- Y2Zn5Si [P21/m, #11], (100)-oriented surface: r²SCAN+rVV10 surface energy 1.50 J/m²
- YbNiSb [F-43m, #216]: r²SCAN+rVV10 volume 20.7 Å³ per atom; vs expt.: volume = 20.23 Å³/atom (diffraction)
- Rb4AuO4 [I4/m, #87]: DFT (r2SCAN) computed least direct gap 0.15 eV
- Sr2Sn(OH)8 [P21/c, #14]: hybrid DFT (HSE06) computed least direct gap 5.80 eV, density 3.78 g/cm³, energy above competing phases -7 meV/atom
- Cu2Ge3O8 [C2/m, #12]: r²SCAN+U shear modulus 79 GPa, Young's modulus 205 GPa
- Mg3Se2S [Cc, #9]: hybrid DFT (HSE06) formation energy -1.46 eV per atom
- Mg32Rh31InSi32 [Cm, #8]: DFT (r2SCAN) density 5.58 g/cm³, energy above competing phases 8 meV/atom, cohesive energy 4.63 eV/atom, states at Fermi level 0.34 per eV per atom
- Mg3V2O8 [Cmce], Mn on V's site: the study of a defect (r²SCAN, along one configuration coordinate) width of the defect's emission band at half its height, at 300 K 0.65 eV, defect's Huang-Rhys factor 10.4
- RhCd12As23 [P1, #1]: r²SCAN+rVV10 density 5.98 g/cm³, energy above competing phases 87 meV/atom, cohesive energy 2.65 eV/atom
- BiGa28Al3O48 [P1], pH: 7: a Pourbaix diagram (r²SCAN, with tabulated energies of ions and oxides) driving force to decompose in water at pH 7 and 1.23 V 0.03 eV per atom, share of its atoms other than O and H that dissolve or leave as gas at pH 7 and 1.23 V 3 %, volume of the solids with oxygen that it turns into at pH 7 and 1.23 V, over its own 1.0
- Zr4GaN2 [Cmcm, #63]: DFT (r2SCAN) shear modulus 100 GPa, Young's modulus 253 GPa
- Sr2AuSb [Fm-3m, #225]: r²SCAN+rVV10 volume 30.1 Å³ per atom
- Rb2RuO4 [Pnma, #62]: DFT (r2SCAN) density 4.01 g/cm³, energy above competing phases -60 meV/atom, cohesive energy 4.21 eV/atom
- Cu2MgO4 [I41/amd, #141]: the study of doping limits (r²SCAN, against HSE06's band edges) n-type doping limit below the conduction-band bottom -0.21 eV, p-type doping limit above the valence-band top 0.53 eV
- MnSnI4 [P2/c, #13]: r²SCAN+rVV10 density 5.05 g/cm³, energy above competing phases 10 meV/atom, cohesive energy 2.78 eV/atom
- TiNiSb [F-43m], (111) surface: r²SCAN+rVV10 surface energy 1.40 J/m²